DFT results

- cubic IrZr (space group No. 221): BLYP atomic volume 18.8 Å^3/atom [experimental value: volume 18.26 Å³/atom (diffraction)]